DFT results

DFT (r2SCAN) gives RbMnI3 [P63/mmc, hexagonal] a lattice constant a of 8.174 angstrom and a c-axis length of 6.907 angstrom.
r²SCAN+rVV10 predicts that a neutral vacant Sr site (Va(Sr)) in Sr2CaZn3Sn4 [P-4m2, tetragonal] (pure-element reservoirs, 30-atom supercell) (remark: doubtful: it includes the strain energy of another functional's geometry) has an E_f of 3.41 eV.
DFT-PBEsol gives MnZnGa4O8 [F-43m] a largest local spin magnetic moment μ_spin of 4.357 Bohr magnetons and an excess enthalpy over a mechanical mixture of Fd-3m ZnGa2O4 and Fd-3m MnGa2O4 of 0.276 meV/atom.
MACE-MPA-0 (machine-learned potential) predicts that PdNiSn4 [P4/mmm] (remark: without LO-TO splitting) has a highest optical phonon frequency at Γ of 156 cm-1.
DFT (r2SCAN) predicts that neutral antisite La on the Mg sublattice (La(Mg)) (9-fold site) in Mg4La3Sc [P4/mmm, tetragonal] (32-site supercell) has an average nearest-neighbor outward relaxation at the defect site of 0.090 angstrom and a maximum host-atom displacement Δr_max of 0.201 angstrom.
DD-PBE0 gives Cd incorporated on the In sublattice (Cd(In)) (site 1 of 3) in In3GaAl3N7 [Cm, monoclinic] (sublattice concentration 1/6) (remark: doubtful) a total magnetization of the cell of 0.000 Bohr magnetons and a largest local spin magnetic moment μ_spin of 0.197 Bohr magnetons.
DFT-PBEsol predicts that a neutral vacant O site (Va(O)) in Ti3IrO [I4/mcm, tetragonal] (30-site supercell) has a mean density of states in a window of roughly ±0.4 eV centred on E_F of 0.844 states/eV per atom.
WC predicts that Sn incorporated on the Ga sublattice (Sn(Ga)) (next to 2 Al and 3 Ga) in LaGa6Al [P4/mmm, tetragonal] (sublattice concentration 1/24) has a mean density of states in a window of roughly ±0.4 eV centred on E_F of 0.352 states/eV per atom.
hybrid DFT (HSE06) gives MnPtF6 [R-3, rhombohedral] (remark: not the ground state; doubtful: it includes the strain energy of another functional's geometry) a formation enthalpy of -2.04 eV atom⁻¹.
DFT (r2SCAN) gives Hg incorporated on the Tl sublattice (Hg(Tl)) in Pd3TlH [Pm-3m, cubic] (sublattice concentration 1/7) a ΔE_sub of 0.33 eV.
PET-OMAD-S+D3(BJ) (machine-learned potential) predicts that CaYCuTe3 [P21/m] has a bulk modulus B_0 of 46 GPa.
DFT (r2SCAN) gives TaIrSi [Pnma, orthorhombic] a cell volume per atom of 14.7 Å³/atom. Experimentally, TaIrSi (Pnma) has a volume of 14.64 Å³/atom (diffraction).
r²SCAN+D3(BJ) gives the (10-10) surface of CdHgS2 [R-3m] (4.7 Å film) (remark: doubtful) a work function Φ of 5.35 eV.
DFT (r2SCAN) gives the (001) facet of CsKO [C2/m, monoclinic] (film 6.8 angstroms in thickness) a γ_surf of 0.18 J m-2.
hybrid DFT (HSE06) predicts that NbSi2C3 [Imm2, orthorhombic] has a theoretical band gap of 0.00 eV.
DFT (r2SCAN) gives Pt5Ni7 [C2/m, monoclinic] a mean density of states in a window of roughly ±0.4 eV centred on E_F of 0.964 states/eV per atom, a degree of spin polarisation around E_F of -60.57 % and a largest local spin magnetic moment μ_spin of 0.999 Bohr magnetons.
rVV10 predicts that a two-dimensional (2D) nanosheet of RuS [P4/nmm, tetragonal] (2 monolayers) has a work function Φ of 4.85 eV.
DFT (LDA) gives a neutral vacant C site (Va(C)) (next to 4 Si) in MoSi2C3 [P63mc, hexagonal] (pure-element reservoirs, 48-atom supercell) (remark: doubtful: it includes the strain energy of another functional's geometry) an E_f of 2.09 eV.
GW (G0W0@HSE06) predicts that a neutral vacant Fe site (Va(Fe)) in LiTl2FeF6 [Fm-3m, cubic] (40-site supercell) has a theoretical largest energy gap near the Fermi level of 2.960 eV and a theoretical E_LUMO − E_HOMO of 2.960 eV.
hybrid DFT (HSE06) predicts that the (001) facet of NaHF2 [Pnnm, orthorhombic] (film 6.9 angstroms in thickness) has a height difference between the highest and lowest nuclei in the film of 5.298 angstrom and a shortest nearest-neighbor distance of 1.133 angstrom.
DFT-PBEsol gives the (110) facet of MgVO3 [Cmcm, orthorhombic] (film 14.0 angstroms in thickness) a largest local spin magnetic moment μ_spin of 0.754 Bohr magnetons.
vdW-DF-cx predicts that a two-dimensional (2D) nanosheet of HgIrCl6 [C2, monoclinic] (2 monolayers) has a net spin moment of 0.04 Bohr magnetons per atom.
DFT-PBEsol predicts that the (110) facet of Y2CoZn [Fm-3m, cubic] (film 9.6 angstroms in thickness) has a γ_surf of 1.15 J m-2.
r²SCAN+D3(BJ) predicts that SbSe [C2/m, monoclinic] has a lattice constant a of 14.29 angstrom, a length of lattice vector b of 3.932 angstrom and a c-axis length of 4.208 angstrom.
MACE-MPA-0 (machine-learned potential) gives Zr3Fe2Au [P4/mmm, tetragonal] (remark: without LO-TO splitting) a highest optical phonon frequency at Γ of 203 cm-1.
vdW-DF-C09 predicts that Bi incorporated on the S sublattice (Bi(S)) (site 2 of 2) in Hf2TaS4Se2 [P-3m1, trigonal] (sublattice concentration 1/16) has a mean density of states in a window of roughly ±0.4 eV centred on E_F of 0.319 states/eV per atom.
TM gives the (0001) facet of Ta5Mo2 [R-3m, rhombohedral] (film 6.5 angstroms in thickness) (remark: doubtful: it includes the strain energy of another functional's geometry) a γ_surf of 3.87 J m-2.
DFT-PBEsol gives the (11-20) facet of FeCo4Ni3 [R3m, rhombohedral] (film 3.7 angstroms in thickness) a net spin moment of 1.54 Bohr magnetons per atom.
PET-OMAD-S (machine-learned potential) predicts that Ti incorporated on the Ta sublattice (Ti(Ta)) (8-fold site) in TaMo [I4/mmm, tetragonal] (sublattice concentration 1/16) has a ΔE_sub of 0.03 eV.
r²SCAN+rVV10 predicts that a sheet of GeI2 [P63mc] (1 layer) has an energy of cleavage of 0.22 J m-2.
DFT (r2SCAN) gives the (110) facet of RuIr5 [P4/mmm, tetragonal] (film 7.6 angstroms in thickness) an average distance from each atom to its closest neighbor of 2.610 angstrom, a height difference between the highest and lowest nuclei in the film of 5.602 angstrom and a shortest nearest-neighbor distance of 2.572 angstrom.
DFT (LDA) predicts that Te substituting for S (site 6 of 6) in HfTiS3Se [Cm] (1 in 18) has a theoretical E_LUMO − E_HOMO of 0.028 eV.